First-principles data

GaS (P-6m2), sheet, 2 layers | HSE06@PBE | ionisation energy 6.4 eV; vs experiment: GaS (P63/mmc): ionisation energy 6.5 eV (ultraviolet photoemission in ultrahigh vacuum)
AlSc5N6 (C2/m), N-site O (next to 6 Sc), 1 out of 12 | PBE+D2 (remark: doubtful: it includes the strain energy of another functional's geometry) | substitution energy E_sub -2.8 eV
Bi2Sb4Te9 (P1), As substituting for Te (site 3 of 9), 1 in 18 | PBE+D3(BJ) | substitution energy E_sub 0.8 eV
tavorite LiHFePO5, neutral vacancy on the O sublattice (site 5 of 5), 36 atoms per supercell | r2SCAN meta-GGA (remark: not the ground state) | theoretical ε(lowest unoccupied) − ε(highest occupied) 0.027 eV
Ti2Mo2CN (I-4m2) | PET-OMAD-S (machine-learned potential) | isotropic shear modulus μ (Hill approximation) 88.99 GPa | E_VRH 230.2 GPa | elastic stiffness constant C11 417.9 GPa | elastic stiffness constant C12 130.0 GPa | elastic stiffness constant C13 136.4 GPa | elastic stiffness constant C33 179.4 GPa
PbSi5C6 (P3m1), neutral Cu interstitial, 36-atom cell, from the pure elements | r2SCAN meta-GGA (remark: doubtful: it includes the strain energy of another functional's geometry) | E_form 4.7 eV
ordered Ge0.75Si0.25(11-20) surface (R3m), H-terminated 6.0 Å slab | HSE06@PBE | electron affinity χ 2.9 eV
Fe4SrBaP3Br3 (Amm2) | PET-OMat-S (machine-learned potential) | mean atomic volume 23 Å³/atom
α-quartz GeO2 (P3221), (0001) surface, 5.7 Å film | HSE06@PBE | theoretical minimum direct band gap 3.999 eV; vs experiment: bulk GeO2 (hexagonal, quartz type, P3121): band gap 6.6 eV
ordered NbS1.5Se0.5 (P3m1), neutral vacancy on the S sublattice (site 4 of 6), 36 atoms per supercell | GFN1-xTB (tight binding) | density of states within about 0.4 eV of the Fermi energy 1.012 states/eV per atom
NiHfSi2(1 0 0) surface (Pmn21), 7.7-Å-thick slab | GGA-PBE | E_vac − E_F 4.1 eV
strontium titanium oxide (SrTiO3) (Pm), Ti-site Ga, 1 out of 6 | GGA-PBEsol | substitution energy E_sub 5.7 eV
rock-salt RbH (Fm-3m) | GGA-PBEsol | mean atomic volume 26 Å³/atom; vs experiment: volume 27.35 Å³/atom (298 K, diffraction)
CuCoV (I4mm) | GGA-PBE (remark: doubtful) | density of states within about 0.2 eV of the Fermi energy 0.607 states/eV per atom | spin polarization near the Fermi level 15.38 %
Mg3CaO4 (Pm-3m) | rigid-ion Morse (force field) | mean atomic volume 11 Å³/atom
β-tin silicon, neutral monovacancy, 32-atom host supercell, chemical potentials taken from the elemental phases | GGA-PBE (remark: doubtful: it includes the strain energy of another functional's geometry) | E_form 0.9 eV; vs experiment: Si (Fd-3m): vacancy formation energy 3.6 eV (error 0.5 eV)
Ru3Ga (P63/mmc) | GGA-PBE | theoretical E_gap 0.0 eV
tantalum tetratelluride (TaTe4) (P4/mcc), (1 1 0) slab, 9.4-Å-thick slab | GGA-PBE | E_vac − E_F 4.1 eV
Ge3N4 (P31c), neutral Ge vacancy (site 1 of 2), 28-atom cell, N-rich | GGA-PBEsol | E_form 9.2 eV
PtBaSb3 (Fmm2) | GGA-PBE | lattice parameter a 7.471 Å | lattice constant b 7.482 Å | unit cell dimension c 10.23 Å | ρ_calc 8.103 g/cc | mean nearest-neighbor separation 2.910 Å | avg. distance from Ba to its 18 NNs 3.824 Å
BiSb3Te6, two-dimensional (2D) nanosheet | GGA-PBEsol | electron affinity χ 4.4 eV
KO3Br(11-20) surface (R3m), 18.1-Å-thick slab | GGA-PBE | surface energy σ 0.1 J/m^2
AlGaInSb3 (Imm2), neutral Ga-on-In antisite, 30-atom host supercell, chemical potentials taken from the elemental phases | r2SCAN+D3(BJ)-ATM | E_form 0.0 eV
CsMn2P2 (I4/mmm) | SevenNet-0 (machine-learned potential) | mean atomic volume 22 Å³/atom; vs experiment: volume 23.87 Å³/atom (diffraction)